{"formula": "Hf4NbSn3", "sg": "I4/mcm, tetragonal", "xc": "DFT (r2SCAN)", "mass per unit volume [g cm⁻³]": 11.40, "formation energy with respect to competing phases [meV atom⁻¹]": 12, "E_coh per atom [eV/atom]": 5.60, "density of states at the Fermi energy [per eV per atom]": 0.66}
{"formula": "MnNi7", "sg": "P4/mmm, tetragonal", "xc": "DFT (r2SCAN)", "atomic volume [Å³/atom]": 10.9}
{"formula": "CaMnTi8(PO4)12", "sg": "R-3", "xc": "r²SCAN+U", "atomic volume [Å³/atom]": 12.8}
{"formula": "Hf4NiGa", "sg": "P4/mcc, tetragonal", "case": "(112) surface plane", "xc": "DFT (r2SCAN)", "workfunction [eV]": 3.79}
{"formula": "RbMg4Sn3", "sg": "P4/mmm, tetragonal", "case": "(102) surface plane", "xc": "DFT (r2SCAN)", "workfunction [eV]": 3.70}
{"formula": "KNiSbO4", "sg": "Cm, monoclinic", "xc": "r²SCAN+U", "shear modulus μ [GPa]": 37, "modulus of elasticity [GPa]": 95}
{"formula": "C20H4B2F10", "sg": "P-1", "case": "(001) surface", "xc": "r²SCAN+rVV10", "ionisation energy [eV]": 6.37}
{"formula": "BaSn3S4", "sg": "Pm, monoclinic", "xc": "DFT (r2SCAN)", "formation energy per atom [eV/atom]": -0.96}
{"formula": "Mn5Co6Ga", "sg": "Cmmm, orthorhombic", "xc": "DFT (r2SCAN)", "mass per unit volume [g cm⁻³]": 8.45, "formation energy with respect to competing phases [meV atom⁻¹]": 53, "E_coh per atom [eV/atom]": 4.09, "density of states at the Fermi energy [per eV per atom]": 0.59}
{"formula": "CoRuGa", "sg": "P63/mmc, hexagonal", "case": "(10-10) surface plane", "xc": "DFT (r2SCAN)", "surface energy σ [J m⁻²]": 1.74}
{"formula": "K2CuAs", "sg": "Cmcm, orthorhombic", "xc": "AFQMC on cohesion (with the RPA's size correction)", "AFQMC atomization energy per atom [eV/atom]": 2.491, "correlation share of E_coh [%]": 57}
{"formula": "Al6C3N2", "sg": "R-3m, rhombohedral", "xc": "DFT (r2SCAN)", "atomic volume [Å³/atom]": 11.2, "lab value": "volume 11.08 Å³/atom (diffraction)"}
{"formula": "CrTiBr6", "sg": "P-31c, trigonal", "case": "element: Cr", "xc": "PBEsol+U+V (U and V by linear response)", "PBEsol+U+V max. site moment [μ_B]": 3.13}
{"formula": "Ni21B6Sb2", "sg": "Fm-3m, cubic", "xc": "DFT (r2SCAN)", "magnetic moment [μB per atom]": 0.05}
{"formula": "MgNi2P4", "sg": "Fddd, orthorhombic", "xc": "PBEsol+DMFT at 600 K with a fixed double counting, paramagnetic", "energy gap from paramagnetic DMFT [eV]": 0.0, "DMFT mass enhancement": 1.21, "coefficient of the T-linear electronic heat capacity per formula unit in DMFT [mJ/(mol K²)]": 9.7, "largest equal-time local moment ⟨m_z²⟩^(1/2) from dynamical mean-field theory (DMFT) [μ_B]": 0.97, "maximum single-axis long-lived local moment of the paramagnetic phase from DMFT [μ_B]": 0.09}
{"formula": "InSbSe2", "sg": "R-3m, rhombohedral", "case": "(10-17) surface plane", "xc": "r²SCAN+rVV10", "workfunction [eV]": 4.07}
{"formula": "Ti5Mn7", "sg": "P-3m1, trigonal", "xc": "DFT (r2SCAN)", "shear modulus μ [GPa]": 68, "modulus of elasticity [GPa]": 150}
{"formula": "ScNbSi", "sg": "P4/nmm", "xc": "DFT (r2SCAN)", "remark": "the magnetic order is undecided", "magnetic moment [μB per atom]": 0.20}
{"formula": "chalcopyrite CdSiSb2", "xc": "HSE06+D3", "calculated minimum direct band gap [eV]": 1.22, "mass per unit volume [g cm⁻³]": 5.54, "formation energy with respect to competing phases [meV atom⁻¹]": 105}
{"formula": "Li6Cu9(PO4)8", "sg": "P-1, triclinic", "xc": "r²SCAN+U", "remark": "the magnetic order is undecided", "largest atom-resolved magnetic moment [μ_B]": 0.74, "magnetic polarization J [T]": 0.02, "energy by which FM order is favored over the best competing order [meV per magnetic atom]": -4}
{"formula": "CaAg4Ga2", "sg": "I4/mmm, tetragonal", "xc": "DFT (r2SCAN)", "atomic volume [Å³/atom]": 18.7}
{"formula": "NaYMo2O8", "sg": "I-4", "xc": "hybrid DFT (HSE06)", "K_HSE06 [GPa]": 80.4, "G_HSE06 [GPa]": 39, "Young's modulus calculated with HSE06 [GPa]": 100}
{"formula": "ScMoO2", "sg": "C2/c, monoclinic", "xc": "r²SCAN+U+rVV10", "mass per unit volume [g cm⁻³]": 5.18, "formation energy with respect to competing phases [meV atom⁻¹]": 272}
{"formula": "Hf7ZrO16", "sg": "P-1", "xc": "DFT (r2SCAN)", "magnetic moment [μB per atom]": 0.00}
{"formula": "Ag2HgSiTe4", "sg": "I-4, tetragonal", "xc": "derived from r²SCAN and from the RPA on formation and cohesion (on r²SCAN's orbitals)", "shift in formation energy E_f on going from DFT to RPA [eV/atom]": 0.021}
{"formula": "ZnTi6N4", "sg": "Cmcm, orthorhombic", "xc": "DFT (r2SCAN)", "magnetic moment [μB per atom]": 0.00}
{"formula": "GaAl3As4", "sg": "P-43m, cubic", "xc": "DFT (r2SCAN)", "magnetic moment [μB per atom]": 0.00}
{"formula": "Ca3Ga(BO3)3", "sg": "R-3, rhombohedral", "xc": "DFT (r2SCAN)", "bulk elastic modulus [GPa]": 102}
{"formula": "Ta2Cr2C3", "sg": "C2/m, monoclinic", "xc": "DFT (r2SCAN)", "magnetic moment [μB per atom]": 0.00}
{"formula": "Mg5Se4S", "sg": "Immm", "xc": "diffusion Monte Carlo on cohesion (with LDA's fixed nodes, against r²SCAN)", "DMC correction to E_coh [eV/atom]": -0.01}
{"formula": "K2SnAs2S6", "sg": "P-3, trigonal", "xc": "hybrid DFT (HSE06)", "calculated band gap [eV]": 1.94, "lab value": "band gap 1.89 eV (powder, diffuse reflectance)"}
{"formula": "weberite-type Na2Te2O7", "xc": "r²SCAN0", "calculated band gap [eV]": 4.13}